First-principles data

| compound | space group | case | theory | remark | result | experiment |
|---|---|---|---|---|---|---|
| ScAlN2 | P3m1 | (11-20) surface, 6.7 Å film | PBEsol | - | ionization energy 4.45 eV | - |
| intermetallic MgAu | - | (110) slab, ~9 Å thick, outermost Mg replaced by Zn | PBE | - | density of electronic states g(E) within roughly 0.2 eV on either side of the Fermi level 0.358 states/eV per atom | - |
| ordered Sn₀.₇₅Ge₀.₂₅Se₂ | P-3m1, trigonal | 2D sheet, 2 layers thick | HSE03 | - | theoretical smallest direct gap 0.861 eV | - |
| manganese cobalt boride MnCoB₂ | Pmn2₁, orthorhombic | - | PBEsol | - | total magnetic moment per atom 0.47 μB/atom | Co0.5Mn0.5B (alloy, Pnma): saturation moment per atom 0.4245 μB (VSM) |
| TiWCP | R3m | (11-20) surface, 7.8 Å film | PBE | - | theoretical E_gap 0.00 eV | - |
| NbSnO4 | P-4m2 | - | PBEsol | - | mean atomic volume 10.7 Å^3/atom | - |
| B11 TiCu | - | - | SCAN | doubtful: it includes the strain energy of another functional's geometry | ΔEf -0.18 eV per atom | formation enthalpy -19.2 kJ/mol (powder, high-temperature calorimetry) |
| MnP-type WP | - | (001) surface, 12.5 Å slab | r2SCAN+rVV10 | - | density of electronic states g(E) within roughly 0.2 eV on either side of the Fermi level 0.492 states/eV per atom | - |
| ordered In₀.₅Al₀.₅As₀.₅Sb₀.₅ | R3m, rhombohedral | Ge_Al defect, substituted fraction x = 1/7 | PBEsol | - | cell length a 4.329 angstrom; unit-cell edge length c 21.26 angstrom; average bond length at the dopant site (4 nearest neighbors) 2.688 angstrom; relative variation of the volume per atom 0.756 % | - |
| HfSnS₃Se | Cm, monoclinic | - | rev-vdW-DF2 | - | ΔEf -1.01 eV per atom | - |
| zircon-type BiVO₄ | - | (110) surface, 7.8 Å slab | PBE | - | mean nearest-neighbour distance 1.833 angstrom; film thickness t from the outermost nuclear positions 7.112 angstrom; min. internuclear distance 1.683 angstrom | - |
| ordered CdS₀.₇₅Se₀.₂₅ | P3m1, trigonal | V_Cd[0] defect (site 1 of 4), supercell of 32 atoms | r²SCAN | doubtful: the moment doesn't fit the electron count, so bands are partly filled on this k-mesh | total spin moment per cell 1.341 Bohr magnetons; highest spin moment of any atom 0.267 Bohr magnetons | - |
| GaAl₅AsP₅ | Pmm2, orthorhombic | - | PET-OMAD-S (machine-learned potential) | - | G_VRH 41.43 GPa; E_VRH 105.8 GPa; ω_max(Γ) of the simulation cell 446.6 cm-1; energy of mixing ΔE_mix (reference states: GaAl₅As₆ and GaAl₅P₆, both in space group Pmm2) 3.600 meV atom⁻¹ | - |
| niobium oxide NbO₂ | C2/m, monoclinic | - | r²SCAN | - | min. internuclear distance 1.778 angstrom | - |
| lanthanum manganese germanide LaMn₂Ge₂ | I4/mmm, tetragonal | V_La[0] defect, 25-atom cell, chemical potentials of the pure elements | PW91 | doubtful: it includes the strain energy of another functional's geometry | E_form 3.84 eV | - |
| Pb3HgSeTe3 | Amm2 | (010) surface, 6.1 Å film | PBE | doubtful: it includes the strain energy of another functional's geometry | γ_surf 0.39 J/m2 | - |
| intermetallic CuRu₃ | Pm-3m, cubic | (111) surface, 8.6 Å slab | PBE | - | total magnetic moment per atom 0.34 μB/atom | - |
| GeHfO₄ | P6₃mc, hexagonal | Bi_Ge defect, substituted fraction x = 1/6 | HSE06@PBE | - | theoretical largest Eg near the Fermi energy 3.347 eV; theoretical energy gap between occupied and unoccupied states 1.524 eV; total spin moment per cell 1 Bohr magnetons; highest spin moment of any atom 0.152 Bohr magnetons | - |
| Ge₅Si | P3m1, trigonal | As_Si defect (site 2 of 2), substituted fraction x = 1/6 | rVV10 | - | theoretical energy gap between occupied and unoccupied states 0.000 eV | - |
| ordered Cd₀.₅Zn₀.₅S₀.₇₅Te₀.₂₅ | Pm, monoclinic | - | PET-MAD-S 1.6 (machine-learned potential) | - | ΔEf -0.80 eV per atom | - |
| GeO₂ | I4₁/amd, tetragonal | (001) surface, 11.4 Å slab | RPBE | doubtful: it includes the strain energy of another functional's geometry | γ_surf 1.40 J/m2 | - |
| ZrSiC₂ | P3m1, trigonal | - | PBEsol | - | cell length a 3.299 angstrom; unit-cell edge length c 11.16 angstrom; density 4.527 g/cc; mean nearest-neighbour distance 1.988 angstrom; min. internuclear distance 1.887 angstrom | - |
| WSiC₂ | P3m1, trigonal | (11-20) surface, 7.7 Å slab | LDA | - | WF 4.78 eV | - |
| zirconium boride ZrB₁₂ | Fm-3m, cubic | (001) surface, 3.7 Å slab | PBEsol | - | mean nearest-neighbour distance 1.747 angstrom; film thickness t from the outermost nuclear positions 2.465 angstrom; min. internuclear distance 1.646 angstrom | - |